Q: What does evGW0 from r²SCAN give for brownmillerite-type Ca$_{2}$Al$_{2}$O$_{5}$?
A: The smallest direct gap from eigenvalue self-consistent GW0 is 6.70 eV.

Q: What does evGW0 from r²SCAN give for NbSeBr$_{3}$ (space group P2/c)?
A: The smallest direct gap from eigenvalue self-consistent GW0 is 2.22 eV.

Q: What does evGW0 from r²SCAN give for SrAg$_{2}$GeS$_{4}$ (space group I222)?
A: The smallest direct gap from eigenvalue self-consistent GW0 is 2.09 eV.

Task: estimate the evGW0 from r²SCAN result for low-pressure Mg$_{3}$BN$_{3}$.
Answer: smallest direct gap from eigenvalue self-consistent GW0 3.51 eV

Task: estimate the evGW0 from r²SCAN result for pseudobrookite MgTi$_{2}$O$_{5}$.
Answer: smallest direct gap from eigenvalue self-consistent GW0 5.46 eV
Experimentally, MgTi2O5 (Cmcm) has a band gap of 3.4 eV (pseudobrookite).

Q: What does evGW0 from r²SCAN give for SeF4 (space group P212121)?
A: The smallest direct gap from eigenvalue self-consistent GW0 is 8.83 eV.

Task: estimate the evGW0 from r²SCAN result for Ti$_{3}$Sn$_{5}$S$_{12}$ (space group Pm).
Answer: smallest direct gap from eigenvalue self-consistent GW0 1.28 eV

Q: What does evGW0 from r²SCAN give for MgZrN$_{2}$ (space group R-3m)?
A: The smallest direct gap from eigenvalue self-consistent GW0 is 3.32 eV.

Task: estimate the evGW0 from r²SCAN result for NaCl-type GaN.
Answer: smallest direct gap from eigenvalue self-consistent GW0 4.30 eV
In the lab, GaN (wurtzite, P63mc) shows a band gap of 3.44 eV (300 K).

Q: What does evGW0 from r²SCAN give for YMoN3 (space group C2/c)?
A: The smallest direct gap from eigenvalue self-consistent GW0 is 3.39 eV.

Task: estimate the evGW0 from r²SCAN result for Zn3Mo2O9 (space group P21/m).
Answer: smallest direct gap from eigenvalue self-consistent GW0 6.01 eV

Task: estimate the evGW0 from r²SCAN result for TiS$_{2}$ (space group P-3m1).
Answer: smallest direct gap from eigenvalue self-consistent GW0 1.41 eV

Q: What does evGW0 from r²SCAN give for chalcopyrite MgGeP$_{2}$?
A: The smallest direct gap from eigenvalue self-consistent GW0 is 2.40 eV.
Measurements on MgGeP2 (sphalerite, F-43m) find a band gap of 2.0 eV.

Task: estimate the evGW0 from r²SCAN result for HgRh$_{2}$S$_{4}$ (space group Fd-3m).
Answer: smallest direct gap from eigenvalue self-consistent GW0 1.46 eV

Q: What does evGW0 from r²SCAN give for monoclinic GeP (space group C2/m)?
A: The smallest direct gap from eigenvalue self-consistent GW0 is 1.47 eV.
Experiment gives it a band gap of 0.9 eV.

Q: What does evGW0 from r²SCAN give for HgZn2S3 (space group Cc)?
A: The smallest direct gap from eigenvalue self-consistent GW0 is 2.44 eV.